formula & space group & system & functional & remark & result & expt. \\
\hline
cubic perovskite BaTiO$_3$ & - & - & GW (G0W0@PBE) & - & theoretical bandgap 3.03 eV & band gap = 3.41 eV (thermal gap from high-temperature equilibrium conductivity (above 600 C), conductivity minimum vs PO2) \\
montroydite (HgO) & - & - & r2SCAN+D3(BJ) & - & theoretical bandgap 1.37 eV & band gap = 2.19 eV (powder, photoconductivity) \\
MgZnSe2 & R3m & at 0.5 GPa & PBE0@PBE & - & theoretical lowest direct band-gap energy E$_{dir}$ 3.413 eV & - \\
MnBi2Se4 & C2/m & -1.5% biaxial strain in the (001) plane & DFT-PBEsol & - & maximum local spin moment 4.057 μ_B; energy difference ΔE with respect to the unstrained lattice 3.238 meV per atom; mean in-plane stress (negative in compression) -1.285 GPa & unstrained MnBi2Se4 (C2/m): ordered moment = 3.45 μB (single crystal, for Mn, 4.2 K, single-crystal neutron diffraction) \\
Be$_2$Cd$_3$S$_4$Te & I$\bar{4}$m2 & - & DFT-r2SCAN & - & theoretical bandgap 0.83 eV & - \\
NbS2 & - & sheet, on the lattice of VS2 & DFT-PBEsol & without LO-TO splitting & highest Γ-point phonon frequency 430 cm⁻¹ & - \\
TiWAl$_4$ & Amm2 & +2% strain along the [001] axis, no transverse cell relaxation & RPBE & - & near-Fermi-level density of states (DOS, window half-width ≈ 0.2 eV) 0.618 states/eV per atom & - \\
A15 V$_3$Si & - & biaxially strained by +1% in the (001) plane & DFT-r2SCAN & - & volume per atom 12.9 A^3/atom & unstrained V3Si (Pm-3n): volume = 13.15 Å³/atom (diffraction) \\
HfMoSe₅ & I4mm & at 2 GPa & DFT-PBEsol & - & volume per atom 37.7 A^3/atom & - \\
TiNiSi$_4$ & R$\bar{3}$m & - & DFT-PBEsol & without LO-TO splitting & highest Γ-point phonon frequency 418 cm⁻¹ & - \\
Sr4Al2PN & Amm2 & on the lattice of Sr4In2PN & DFT-PBE & doubtful: the average over energy may be far from the value at the Fermi level itself, and can even change the other way & near-Fermi-level density of states (DOS, window half-width ≈ 0.2 eV) 0.524 states/eV per atom & - \\
orthorhombic MgSiN2 & Pna21 & - & DFT-PBEsol & - & electron effective mass m* 0.35 m_e & - \\
arsenopyrite (FeAsS) & - & - & DFT-r2SCAN & doubtful & directionally averaged hole effective mass (harmonic mean) 1.967 m_e & - \\
In$_2$GaSb$_2$As & Imm2 & - & PET-OMAD-S (machine-learned potential) & without LO-TO splitting & highest Γ-point phonon frequency 213 cm⁻¹ & - \\
thortveitite-type In$_2$Ge$_2$O$_7$ & C2/m & under 2.5 GPa & DFT-PBE & - & volume per atom 13.2 A^3/atom & In2Ge2O7 (C2/m) at ambient pressure: volume = 12.54 Å³/atom (diffraction) \\
WNbO4 & Cmmm & +4.5% biaxial strain in the (001) plane & rev-vdW-DF2 & - & volume per atom 12.4 A^3/atom & - \\
Ta$_2$O$_5$ & Pmm2 & +1% strain along the [001] axis, no transverse cell relaxation & vdW-DF-C09 & - & electron effective mass m* 0.55 m_e & - \\
hexagonal close-packed Pt & - & - & PW91 & - & near-Fermi-level density of states (DOS, window half-width ≈ 0.2 eV) 1.986 states/eV per atom; Fermi velocity averaged over the Fermi surface 3.569 10⁵ m/s & - \\
Ca$_3$Hf$_3$Si$_2$C$_2$ & P$\bar{4}$m2 & - & DFT-PBEsol & - & E$_f$ -0.22 eV/atom & - \\
In$_3$AsSb$_2$ & I$\bar{4}$m2 & biaxially strained by +2.25% in the (001) plane & PET-MAD-S 1.6 (machine-learned potential) & - & volume per atom 33.3 A^3/atom & - \\
MgSc$_2$O$_4$ & Fd$\bar{3}$m & - & DFT-PBE & - & theoretical bandgap 3.94 eV & - \\
AlW$_2$Mo$_3$ & Pm & - & DFT-r2SCAN & - & volume per atom 15.6 A^3/atom & - \\
NaY$_2$FeO$_6$ & R$\bar{3}$ & - & DFT-r2SCAN & - & total magnetic moment per atom 0.30 μB/atom & - \\
PbSi3CGe3 & R3m & at 3 GPa & DFT-PBEsol & - & volume per atom 19.4 A^3/atom & - \\
MnFe3 & Pmm2 & -0.8% biaxial strain in the (010) plane & DFT-r2SCAN & - & near-Fermi-level density of states (DOS, window half-width ≈ 0.2 eV) 1.077 states/eV per atom; Fermi velocity averaged over the Fermi surface 3.153 10⁵ m/s; energy difference ΔE with respect to the unstrained lattice 2.979 meV per atom; mean in-plane stress (negative in compression) -5.874 GPa & - \\
PbSe$_2$O$_5$ & P2$_1$/c & ε_[010] = -1.5%, uniaxial & DFT-PBEsol & - & volume per atom 15.3 A^3/atom & unstrained PbSe2O5 (P21/c): volume = 15.58 Å³/atom (295 K, diffraction) \\
KAuS & Cmcm & ε_[001] = -0.8%, uniaxial & AM05 & - & theoretical bandgap 2.08 eV & - \\
NaLiSe & F$\bar{4}$3m & biaxially strained by -0.75% in the (001) plane & DFT (LDA) & - & theoretical lowest direct band-gap energy E$_{dir}$ 2.592 eV & - \\
NbSi$_7$C$_8$ & P3m1 & - & MS2 & doubtful: it includes the strain energy of another functional's geometry & E$_f$ -0.15 eV/atom & - \\
2H-GaAs & - & biaxially strained by -1% in the (10$\bar{1}$0) plane & GFN1-xTB (tight binding) & - & energy difference ΔE with respect to the unstrained lattice 1.694 meV per atom; mean in-plane stress (negative in compression) -1.158 GPa & - \\
TaNb2N3 & C2/m & at 10 GPa & DFT-r2SCAN & - & cell length a 13.55 angstrom; b lattice parameter 3.064 angstrom; cell parameter along the c axis 6.169 angstrom; density ρ 10.80 g/cm^3; average nearest-neighbor distance 2.139 angstrom; shortest center-to-vertex distance in the Ta coordination polyhedron 2.073 angstrom & - \\
ordered PbS$_{0.5}$Se$_{0.5}$ & - & two-dimensional crystal & DFT-PBEsol & doubtful & IP 4.40 eV & - \\